Calculated properties

PBE predicts that Sc2FeSe4 [Fd-3m, #227] has an atomic volume of 24 Å³ per atom.
PBE predicts that CaSrTi2O6 [P4/mmm, #123] has an atomic volume of 12 Å³ per atom.
MACE-MPA-0 (machine-learned potential) gives MnNiAl2 [P4/mmm, #123] an atomic volume of 13 Å³ per atom.
MACE-MPA-0+D3(BJ) (machine-learned potential) gives HfSeS [P3m1] an atomic volume of 23 Å³ per atom.
PBE+D3(BJ) predicts that NbTi2MoS8 [P-6m2, #187] has an atomic volume of 18 Å³ per atom.
r2SCAN gives PbHgTe2 [R-3m, #166] (pressurized to 4 GPa) an atomic volume of 29 Å³ per atom.
PBE predicts that CsSrWNbO6 [F-43m] has an atomic volume of 14 Å³ per atom.
EAM (force field) predicts that TiWAl10 [P312, #149] has an atomic volume of 17 Å³ per atom.
Stillinger-Weber (force field) gives HgZnS2 [P3m1] (+0.5% biaxial strain in the (10-10) plane) an atomic volume of 22 Å³ per atom.
r2SCAN predicts that Hf2GeSiTe2 [P-4m2, #115] (+2% (001) biaxial strain) (remark: doubtful: it relaxed to a cell whose proportions differ from the given one's by over 8%) has an atomic volume of 24 Å³ per atom.
PBE gives 4H-ZnS [P63mc] an atomic volume of 20 Å³ per atom. Measurements on it find a volume of 19.81 Å³/atom (4-layer polytype, diffraction).
BLYP gives Ni2AuBi [Fm-3m] an atomic volume of 18 Å³ per atom.
PBE predicts that InNbO4 [P-4m2] has an atomic volume of 12 Å³ per atom. When InNbO4 (P2/c) is measured, the volume is 11.96 Å³/atom (diffraction).
LDA predicts that Li5ScN2Te [P4/mmm] has an atomic volume of 15 Å³ per atom.
WC gives RbAgI2 [P-3m1, #164] (pressurized to 4 GPa) an atomic volume of 32 Å³ per atom.
BLYP gives SrSc2HfO6 [P4/mmm, #123] (pressurized to 3 GPa) an atomic volume of 13 Å³ per atom.